Within revPBE, cubic CoCuRh4O8 (cobalt copper rhodium oxide) (F-43m, cubic) (uniaxial strain ∥ [001]: -2.25%) is found to have a largest spin moment on one atom of 2.469 μB.
Within DFT (r2SCAN), Na2MgCoF6 (P4/mmm) is found to have a largest spin moment on one atom of 2.700 μB.
Within DFT (r2SCAN), orthorhombic KFeF4 (potassium iron fluoride) (Cmcm, orthorhombic) is found to have a largest spin moment on one atom of 4.250 μB.
orthorhombic MgCoGeO4 (Imma, orthorhombic) (biaxially strained by +0.5% in the (010) plane) was studied in DFT (PBEsol), where its largest spin moment on one atom equals 2.311 μB, its energy relative to the unstrained cell equals 0.449 meV/atom and its mean in-plane stress, positive in tension equals 1.450 GPa.
Within DFT (PBE), a sheet of MnNiP2S6 (+2% uniaxial strain along a shortest lattice vector) is found to have a largest spin moment on one atom of 4.303 μB, an energy relative to the unstrained cell of 2.320 meV/atom and a uniaxial stress, positive in tension of 1.245 N/m.
monoclinic H12CrN4Cl2I (C2/m, monoclinic) was studied in DFT-LDA, where its largest spin moment on one atom equals 3.116 μB.
Within DFT (r2SCAN), LiBa3VO6 (R-3c) is found to have a largest spin moment on one atom of 0.000 μB.
Within DFT (r2SCAN), hexagonal Mn2SeTe (P-6m2, hexagonal) (biaxially strained by -0.8% in the (0001) plane) is found to have a largest spin moment on one atom of 4.240 μB.
ilmenite-type MnSnO3 (R-3) (+1.5% biaxial strain in the (0001) plane) was studied in DFT (PBE), where its largest spin moment on one atom equals 4.440 μB, its energy relative to the unstrained cell equals 4.625 meV/atom and its mean in-plane stress, positive in tension equals 4.134 GPa.
Within PBE+U, hexagonal Ba3VCr2O9 (barium vanadium chromium oxide) (P6_3/mmc, hexagonal) is found to have a largest spin moment on one atom of 2.670 μB.
rhombohedral Ni2HfTiO6 (nickel hafnium titanium oxide) (R3, rhombohedral) (biaxially strained by +0.8% in the (0001) plane) was studied in LDA+U, where its largest spin moment on one atom equals 1.700 μB.
rhombohedral Sc2CrFeO6 (scandium chromium iron oxide) (R3, rhombohedral) was studied in DFT (PBE), where its largest spin moment on one atom equals 3.597 μB.
Within DFT (PBE), monoclinic Na2InCrO4 (sodium indium chromium oxide) (C2/m, monoclinic) (biaxially strained by -0.75% in the (001) plane) is found to have a largest spin moment on one atom of 2.840 μB, an energy relative to the unstrained cell of 1.068 meV/atom and a mean in-plane stress, positive in tension of -1.701 GPa.
CaCr3Co4O12 (Im-3) was studied in DFT (r2SCAN), where its largest spin moment on one atom equals 2.950 μB.
tetragonal LiVF4 (lithium vanadium fluoride) (I4_1/a, tetragonal) (ferromagnetic) was studied in DFT (r2SCAN), where its largest spin moment on one atom equals 1.850 μB.
cubic CeB6 (cerium boride) (Pm-3m, cubic) was studied in PBEsol+D3(BJ), where its largest spin moment on one atom equals 0.521 μB. In experiments on it, the ordered moment is 0.7 μB (CaB6 type, for Ce, 1.3 K).
Within DFT (PBEsol), GaVCGe (P3m1) (at 1.5 GPa) (remark: doubtful) is found to have a largest spin moment on one atom of 1.343 μB.
Within PBE+U, tetragonal Gd-Pd-Sn compound Gd2Pd2Sn (P4/mbm, tetragonal) is found to have a largest spin moment on one atom of 6.940 μB.
Within PBE+U, layered Li2MnO3 (C2/m, monoclinic) is found to have a largest spin moment on one atom of 3.090 μB. As measured, Li2MnO3 (C2/m) has an ordered moment of 2.29 μB (monoclinic layered honeycomb, single crystal, for Mn, 10 K, single-crystal neutron diffraction).
Within DFT (r2SCAN), NaCoMnO4 (Pmmn) is found to have a largest spin moment on one atom of 2.920 μB.
Cs2TlVO4 (P21/m) was studied in DFT (r2SCAN), where its largest spin moment on one atom equals 0.000 μB.
monoclinic CsVAs2Te7 (C2, monoclinic) was studied in DFT (PBE), where its largest spin moment on one atom equals 1.729 μB.
Within PBE+U, monoclinic Rb2CuCoF6 (rubidium copper cobalt fluoride) (C2/m, monoclinic) is found to have a largest spin moment on one atom of 2.830 μB.
BaGd2Se4 (Pnma) was studied in PBE+U, where its largest spin moment on one atom equals 6.870 μB.